Compound & Space group & Case & Functional & Remark & Result & lab value \\
\hline
MnRuCo2Pb2 & P-3m1 & - & DFT-PBEsol & doubtful: it includes the strain energy of another functional's geometry & formation energy 0.39 eV/atom & - \\
tungsten dioxide & #14 & - & DFT (r2SCAN) & - & volume 9.9 Å³/atom & volume 11.09 Å³/atom (diffraction) \\
AlAs₂LiO₇ & #5 & - & vdW-DF-C09 & - & calculated band gap 2.86 eV & - \\
rock-salt yttrium mononitride & #225 & (001) biaxial strain, ε = +0.8% & GW (G0W0 from PBEsol) & - & calculated band gap 0.68 eV & unstrained YN (Fm-3m): band gap 1.5 eV \\
ordered As₂Se₀.₅S₀.₅ & #7 & - & r2SCAN+D3(BJ) & - & volume 22.1 Å³/atom & - \\
2H-SiC & P63mc & - & PW91 & - & calculated smallest direct gap 3.971 eV & SiC (cubic, F-43m): smallest direct gap 6.0 eV (300 K) \\
HfP₂Zn & #160 & pressurized to 2 GPa & HSE06@PBE & - & calculated band gap 1.23 eV & - \\
CoFe₂Ni & #123 & pressurized to 2.5 GPa & DFT-PBEsol & - & density of states within about 0.4 eV of the Fermi level 1.076 states/eV per atom; spin polarisation near the Fermi level -67.51 %; largest spin moment on one atom 2.705 μB & - \\
S₃SeTaW & - & 2D form, in-plane uniaxial ε = +2%, ⊥ shortest lattice translation, other dimensions kept constant & DFT-PBE & doubtful & work function 5.65 eV & - \\
Al₅Nb₃ & #47 & - & PET-OMAD-S (machine-learned potential) & - & shear modulus (Hill average) 79.38 GPa; Young's modulus (Hill average) 197.5 GPa; Poisson's ratio (Hill average) 0.244; longitudinal speed of sound in a polycrystal 6.623 km/s; transverse speed of sound in a polycrystal 3.853 km/s; elastic Debye temperature 504.5 K & - \\
tantalum(V) oxide & #65 & - & DFT-PBE & without LO-TO splitting & highest zone-center phonon frequency 830 cm-1 & - \\
copper gallium oxide & #156 & - & DFT-PBE & - & net magnetic moment 0.00 μB/atom & - \\
pyrochlore yttrium hafnate & #227 & under uniaxial strain of -1% in the [001] direction & DFT-PBE & - & volume 13.2 Å³/atom & - \\
Cr3VSi4 & R3 & - & MACE-MPA-0 (machine-learned potential) & - & bulk modulus 174 GPa & - \\
ordered CdSe₀.₂₅Te₀.₇₅ & #6 & - & DFT-PBEsol & - & volume 32.8 Å³/atom & - \\
O₆SrZr₃ & #155 & pressurized to 10 GPa & DFT-PBEsol & - & volume 12.3 Å³/atom & - \\
Al₂AsB₂P₃ & #38 & - & PET-OMat-S (machine-learned potential) & - & bulk modulus 106 GPa & - \\
HfO₄Sn & #65 & (010) biaxial strain, ε = +0.8% & DFT-PBEsol & - & volume 12.5 Å³/atom & - \\
ordered CsTa₀.₅Nb₀.₅O₃ & #25 & - & SevenNet-l3i5 (machine-learned potential) & - & lowest optical phonon at the zone centre (negative if imaginary) 50.11 cm⁻¹ & - \\
Bi₅SbSe₂Te₇ & #156 & (0001) biaxial strain, ε = -0.5% & PET-OMat-S+D3(BJ) (machine-learned potential) & - & volume 32.1 Å³/atom & - \\
Ge₂SbScSe₅ & - & 2D form, strained -1.5% along both in-plane axes & hybrid DFT (HSE06) & - & calculated smallest direct gap 0.974 eV & - \\
BaSrAs4O12 & P2/m & - & MACE-MPA-0 (machine-learned potential) & - & formation energy -1.92 eV/atom & - \\
GeSSe & #156 & - & PBE+D3(BJ) & - & volume 20.7 Å³/atom & - \\
InGaS2 & P-6m2 & - & PBE+D3(BJ) & - & lattice constant a 3.733 Å; lattice constant c 15.83 Å; density 4.324 g/cm³; mean distance to the nearest neighbour 2.445 Å; shortest distance from Ga to its first shell of neighbours 2.391 Å; longest distance from Ga to its first shell of neighbours 2.459 Å & - \\
ordered ScGa₀.₅Al₀.₅O₃ & #146 & - & DFT-PBEsol & without LO-TO splitting & highest zone-center phonon frequency 665 cm-1 & - \\
ordered W₀.₅Mo₀.₅S₀.₂₅Se₁.₇₅ & #6 & (001) plane strained biaxially by +4.5%, remaining dimensions unchanged & r2SCAN+rVV10 & - & mean electron effective mass 0.52 m_e & - \\
AlCuO₆Ti₂ & #146 & - & rigid-ion Morse (force field) & - & lowest optical phonon at the zone centre (negative if imaginary) 102.4 cm⁻¹ & - \\
Mg₂N₂O₇ & #12 & - & DFT-PBEsol & without LO-TO splitting & highest zone-center phonon frequency 1207 cm-1 & - \\
Ge₂Pb & #156 & - & PBE+SOC & doubtful: it includes the strain energy of another functional's geometry & formation energy 0.23 eV/atom & - \\
ordered HgS₀.₅Se₀.₅ & #156 & (0001) biaxial strain, ε = +1.2% & Stillinger-Weber (force field) & - & energy relative to the unstrained cell 2.321 meV/atom; mean in-plane stress, positive in tension 1.157 GPa & - \\
MgPt & #198 & - & LAK & doubtful: it includes the strain energy of another functional's geometry & formation energy -0.78 eV/atom & formation enthalpy -157 kJ/mol, or -0.816 eV per atom (give or take 0.022, at 298 K, by solution calorimetry) \\
AlB₃Cr & #8 & (001) biaxial strain, ε = -3% & MACE-MPA-0 (machine-learned potential) & - & volume 8.6 Å³/atom & - \\